| compound | space group | experiment | functional | formation energy [eV atom⁻¹] |
|---|---|---|---|---|
| SrCaAuSb | F-43m | - | r2SCAN | -1.03 |
| hexagonal lanthanum(III) phosphate | P6₂22 | LaPO4 (P21/c): formation enthalpy -1994 kJ/mol (powder, 298 K, oxide melt solution calorimetry) | r2SCAN | -3.26 |
| trigonal LaNbO₆Ti | P3 | - | r2SCAN | -3.39 |
| tetragonal Al₄CS₄ | I4̄ | - | r2SCAN | -1.07 |
| NaSrBiF6 | P3 | - | r2SCAN | -3.27 |
| cubic O₃Pb₂Sr | P2₁3 | - | r2SCAN | -1.67 |
| tetragonal As₂Ni₂Tb | P4/nmm | - | r2SCAN | -0.87 |
| trigonal Bi₂Na₃Nd | P3̄m1 | - | r²SCAN+rVV10 | -0.69 |
| tetragonal Pd₃Se | I4̄2m | - | r²SCAN+rVV10 | -0.17 |
| cubic tantalum(II) oxide | Pm3̄m | - | r2SCAN | -2.16 |
| hexagonal Pd₂Tl | P6₃/mmc | - | r2SCAN | -0.22 |
| Li2ThN2 | P-3m1 | - | HSE06 | -1.11 |
| hexagonal BrITl₂ | P6₃/mmc | - | r2SCAN | -0.86 |
| CsBa2AsH2 | P-3m1 | - | r²SCAN+D3 | -0.77 |
| orthorhombic AlBeSi₂Th₂ | Imm2 | - | r2SCAN | -0.64 |
| orthorhombic MoZn₉ | Cmmm | - | r2SCAN | 0.01 |